How well do first-principles methods describe KC2HO2N10·H2O (P21/c)?

Volume: calculated: r2SCAN+rVV10 11.23 Å³/atom; DFT-r2SCAN 11.89 Å³/atom | experiment: 11.70 Å³/atom (170 K, diffraction)